LuSc2N3 in Immm (+2.4% strain applied along the [001] axis) was studied in r²SCAN, where its volume equals 12.3 Å^3/atom.
stannite-type Cu2ZnGeSe4 (at 4 GPa) was studied in GGA-PBEsol, where its volume equals 20.4 Å^3/atom. Experiment gives Cu2ZnGeSe4 (I-42m) at ambient pressure a volume of 21.73 Å³/atom (diffraction).